Computed values

tetragonal Bi$_{4}$TaO$_{8}$Cl [#123] by GW (G0W0@HSE06) → calculated VBM–CBM gap 2.8 eV
Eu2PO3N [C2/m] by r2SCAN+rVV10 → formation energy per atom -2.6 eV/atom
ClF3 [P-1] by r2SCAN+rVV10 → magnetic moment 0.0 μB per atom
monoclinic NaCuO$_{2}$ [#12] by r2SCAN+rVV10 → calculated minimum direct energy gap 1.29 eV
AuCu3-type ScGa$_{3}$ by DFT-PBE → bulk modulus B$_{0}$ 73 GPa
tetragonal MgAlCrO$_{4}$ [#115] by r2SCAN+U → magnetic moment 0.0 μB per atom
NaCuSe [P63/mmc] by DD-r2SCANH with spin-orbit coupling → minimum direct energy gap less the fundamental gap with the dielectric-dependent hybrid DD-r²SCANH 0.00 eV
rhombohedral AgSiBO$_{4}$ [#166] by r2SCAN+rVV10 → formation energy per atom -2.2 eV/atom
orthorhombic LiAlVO$_{4}$ [#74] by DFT-r2SCAN → D$_{calc}$ 3.71 g/cc, energy above the convex hull of competing phases 69 meV atom⁻¹, atomisation energy per atom 5.82 eV/atom
monoclinic LiMnCl$_{3}$ [#12] by r2SCAN+U → cell volume per atom 21 Å³ per atom
monoclinic Tl$_{3}$PaSe$_{4}$ [#13] by r2SCAN+rVV10 → formation energy per atom -1.0 eV/atom
orthorhombic ZrWB$_{2}$ [#38] by DFT-PBE → magnetic moment 0.0 μB per atom
calcite-type MgCO$_{3}$ by DFT-r2SCAN → cell volume per atom 9 Å³ per atom; vs experimental value: volume = 9.32 Å³/atom (diffraction)
HgHf(PO4)2 [C2/m] by DFT-HSE06 → formation energy per atom -2.4 eV/atom
rhombohedral Cs$_{2}$K$_{3}$AgAs$_{2}$ [#160] by DD-RSH-CAM with spin-orbit coupling → calculated excess of the smallest direct bandgap over the fundamental bandgap at the DD-RSH-CAM level 0.43 eV
cubic Rh$_{3}$Ge [#221] by DFT-PBE → formation energy per atom -0.2 eV/atom
IrAsP [P21/c], gap: HSE06, wavelength: 589, thickness: 500 by r2SCAN with independent particles and HSE06's gap → ion-clamped dielectric constant within the independent-particle approximation (IPA) 15.12
tetragonal CaCuN [#131] by DFT-r2SCAN → bulk modulus B$_{0}$ 103 GPa
PtBrCl [P-1] by r2SCAN, on the structure from r2SCAN+rVV10, of the electrons alone → refractive index from the r2SCAN meta-GGA 2.438, birefringence Δn (r2SCAN) 0.794
FeTiRuO6 [Cmmm] by r2SCAN+U → cell volume per atom 11 Å³ per atom
monoclinic Na$_{2}$CuBr$_{4}$ [#12] by DFT-r2SCAN → D$_{calc}$ 3.61 g/cc, energy above the convex hull of competing phases 30 meV atom⁻¹, atomisation energy per atom 2.81 eV/atom
tetragonal ZnSiP$_{2}$ [#115] by DFT-HSE06 → calculated minimum direct energy gap 1.45 eV; vs experimental value: ZnSiP2 (I-42d): smallest direct gap = 2.96 eV (298 K)
monoclinic NiSiTe [#14] by DFT-r2SCAN → magnetic moment 0.0 μB per atom
PmNiO3 [P21/m] by r2SCAN+U (remark: 4f moments left out) → magnetic moment 0.0 μB per atom
monoclinic Rh$_{4}$Si$_{5}$ [#11] by DFT-r2SCAN → magnetic moment 0.0 μB per atom
rhombohedral Ca$_{4}$CoO$_{5}$ [#166], transition: Néel by r2SCAN+U+rVV10 fit to orders, Monte Carlo → antiferromagnetic ordering temperature T_N by total-energy mapping 40 K
monoclinic Sc$_{2}$ZrCl$_{4}$ [#12] by DFT-r2SCAN → magnetic moment 0.0 μB per atom
rhombohedral Yb$_{2}$Ni$_{7}$ [#166] by DFT-PBEsol → f-electron excitation energy to the unoccupied bands in the Hubbard-I approximation 5.3 eV
monoclinic Hf$_{3}$TeSe$_{5}$ [#8] by r2SCAN+rVV10 → magnetic moment 0.0 μB per atom
K2AgF6 [I4/mmm] by r2SCAN+rVV10 → formation energy per atom -2.0 eV/atom
elpasolite Cs$_{2}$NaLuBr$_{6}$ [#225] by DFT-r2SCAN → D$_{calc}$ 4.40 g/cc, energy above the convex hull of competing phases -14 meV atom⁻¹, atomisation energy per atom 3.56 eV/atom; vs experimental value: Cs2NaLuBr6 (Fm-3m): density = 4.3 g/cm³ (Ce-doped)
Rb3As [P63/mmc] by DFT-HSE06 → calculated VBM–CBM gap 0.4 eV